{"compound": "W3MoSe5Te3", "space_group": "P3m1, #156", "system": "+4.5% shear strain between [11-20] and [0001]", "method": "rev-vdW-DF2", "remark": "doubtful", "electron effective mass [m_e]": 0.48}
{"compound": "fcc copper", "method": "r2SCAN meta-GGA", "electronic density of states near the Fermi level (within about 0.2 eV) [states/eV per atom]": 0.283, "⟨vF⟩ [10⁵ m/s]": 11.53, "Voigt–Reuss–Hill shear modulus [GPa]": 57.02, "isotropic Young's modulus in the Voigt–Reuss–Hill (VRH) scheme [GPa]": 152.9, "stiffness matrix element C11 [GPa]": 198.0, "stiffness matrix element C12 [GPa]": 141.8, "expt.": "shear modulus 48 GPa (fcc), Young's modulus 120 GPa (hard drawn), C11 168.4 GPa (single crystal, 300 K, adiabatic), C12 123 GPa (fcc, single crystal, 298 K)"}
{"compound": "titanium", "space_group": "Fm-3m, #225", "method": "DFT (PBE)", "atomic volume [Å³/atom]": 17, "expt.": "Ti (P63/mmc): volume 17.66 Å³/atom (diffraction)"}
{"compound": "SnPtS4", "space_group": "P2/m, #10", "system": "+2% biaxial strain in the (001) plane, other dimensions held", "method": "HSE06@PBE", "remark": "doubtful: the step to a band edge, which was taken from another method's bands, may not hold here", "calculated Eg [eV]": 1.4}
{"compound": "2H-copper indium oxide", "system": "+0.8% biaxial strain in the (11-20) plane", "method": "DFT (PBE)", "lattice constant a [Å]": 3.374, "length of lattice vector c [Å]": 11.77, "ρ [g/cm³]": 6.067, "average nearest-neighbor distance [Å]": 1.951, "d_min(O–first shell) [Å]": 1.862, "longest O–X distance (X = first-shell neighbor) [Å]": 1.862}
{"compound": "InCuO", "space_group": "C2/c", "method": "PBE+D3(BJ)", "electronic density of states near the Fermi level (within about 0.4 eV) [states/eV per atom]": 0.176}
{"compound": "K2TaNbO6", "space_group": "Fm-3m, #225", "method": "SevenNet-l3i5 (machine-learned potential)", "enthalpy of formation [eV/atom]": -2.6}
{"compound": "Mg4Zn3O7", "space_group": "R-3m, #166", "method": "r2SCAN meta-GGA", "atomic volume [Å³/atom]": 9}
{"compound": "RuPdPt2Ge4", "space_group": "Pm", "system": "on the lattice of RuPdNi2Ge4", "method": "DFT (PBEsol)", "average nearest-neighbor distance [Å]": 2.428, "mean bond length between the Pt site and its 6 nearest neighbours [Å]": 2.485}
{"compound": "indium monoselenide", "system": "2D slab", "method": "HSEsol", "conduction band minimum below the vacuum level [eV]": 4.1}
{"compound": "GeBiGa3Te7", "space_group": "P3m1", "method": "r2SCAN meta-GGA", "calculated Eg [eV]": 0.0}
{"compound": "MoVS2Se2", "space_group": "P-6m2, #187", "system": "-1.2% biaxial strain in the (0001) plane", "method": "PBE+D3(BJ)", "electronic density of states near the Fermi level (within about 0.2 eV) [states/eV per atom]": 0.279, "spin polarization near the Fermi level [%]": 2.02, "largest atomic spin magnetic moment [Bohr magnetons]": 0.719, "strain energy per atom [meV atom⁻¹]": 3.821, "average in-plane stress (tensile positive) [GPa]": -2.787}
{"compound": "NbSiP", "space_group": "P4/nmm, #129", "system": "on the lattice of NbSiAs", "method": "r2SCAN meta-GGA", "electronic density of states near the Fermi level (within about 0.2 eV) [states/eV per atom]": 0.239, "Voigt–Reuss–Hill shear modulus [GPa]": 77.46, "isotropic Young's modulus in the Voigt–Reuss–Hill (VRH) scheme [GPa]": 193.8, "stiffness matrix element C11 [GPa]": 275.8, "stiffness matrix element C12 [GPa]": 55.68, "stiffness matrix element C13 [GPa]": 52.81}
{"compound": "Bi2FeAlO6", "space_group": "P4/mmm, #123", "method": "r2SCAN meta-GGA", "remark": "doubtful", "enthalpy of formation [eV/atom]": -1.7}
{"compound": "Rb4HCl3", "space_group": "P4/mmm, #123", "system": "-1.5% biaxial strain in the (100) plane, other dimensions held", "method": "DFT (PBEsol)", "average nearest-neighbor distance [Å]": 3.107, "d_min(H–first shell) [Å]": 3.026, "longest H–X distance (X = first-shell neighbor) [Å]": 3.206}
{"compound": "WMoSe3Te", "system": "2D slab, +1.5% uniaxial strain in its plane, at right angles to a shortest lattice vector, other dimensions held", "method": "DFT (PBEsol)", "reciprocal of the direction-averaged inverse hole effective mass [m_e]": 0.571, "strain energy per atom [meV atom⁻¹]": 2.425, "uniaxial stress as force per unit width (positive for tension) [N/m]": 1.640}